formula  symmetry  method  mean atomic volume [Å3/atom]  experiment
ordered HgI1.5Cl0.5  C2  HSE06+D3  35.7  -
VMnOs2  Fm-3m  r²SCAN  13.6  -
SbAsO3  Pna21  r²SCAN+rVV10  16.8  SbAsO3 (P21/c): volume = 16.33 Å³/atom (diffraction)
beryllium (Be)  P-3m1  r²SCAN  7.9  Be (P63/mmc): volume = 8.11 Å³/atom (diffraction)
Th2PaPd5  Amm2  r²SCAN  21.3  -
NaLiMg2As2  P4/nmm  r²SCAN+rVV10  21.2  -
Cs3Ge3BrCl8  Cm  r²SCAN+rVV10  31.3  -
antimony(III) oxyfluoride (SbOF)  P2_1/m  r²SCAN+D4  17.2  SbOF (Pnma): volume = 16.62 Å³/atom (diffraction)
Th3Pd5  P-62m  r²SCAN  21.9  volume = 21.57 Å³/atom (diffraction)
Li3PdHF2  P4mm  r²SCAN  9.2  -
Rb2Na3Nb5O15  R3c  r²SCAN+rVV10  12.6  -
RaSrThSnO6  R3  r²SCAN+rVV10  15.9  -
Th2O2Te3  P4mm  r²SCAN+rVV10  25.7  -
Li2PdZn  F-43m  PBE  14.2  -
Lu2Hf2TaAg3  P4/mmm  r²SCAN  20.8  -
Hg2AuSbF6  R3  r²SCAN+rVV10  15.2  -
Sn2TaS2  R-3m  vdW-DF-cx  21.7  -
CuS  R-3m  PBEsol  16.8  CuS (P63/mmc): volume = 17.01 Å³/atom (diffraction)
Zn2HfO(PO4)2  I4cm  r²SCAN  13.1  -
(NF4)(HF2)  I-4m2  r²SCAN+D3  12.6  -
Sr4Bi2O  I4mm  r²SCAN+rVV10  31.2  -
SrRhHgH  P-6m2  PBEsol  17.9  -
DyRhBi  F-43m  r²SCAN  24.1  -
scandium oxide (Sc2O3)  R-3c  r²SCAN+rVV10  11.6  Sc2O3 (Ia-3): volume = 11.92 Å³/atom (diffraction)
NiAs-type zirconium monotelluride  P6_3/mmc  PBE  24.1  volume = 22.49 Å³/atom (diffraction)
K2O  Fm-3m  HSE06+D3  20.2  volume = 22.22 Å³/atom (diffraction)
IrSn  P2_13  PBEsol  17.2  IrSn (P63/mmc): volume = 19.05 Å³/atom (diffraction)
Ac2AgGa7  P-4m2  r²SCAN  21.5  -
NaPaKr2Cl6  Fm-3m  r²SCAN  32.2  -
YNiBeSi  Cmcm  PBEsol  14.9  -
Ba16Re6O37  C2/m  r²SCAN  16.1  -
Li2HgPd2O4  C2/m  r²SCAN  12.8  -